Q: What does r2SCAN meta-GGA give for ScTcSi [Pnma]?
A: The V/N is 16 Å3/atom.

Q: What does GGA-PBE give for KIO4 [I41/a]?
A: The V/N is 19 Å3/atom.
Experimentally, KIO4 (I41/a) has a volume of 17.49 Å³/atom (diffraction).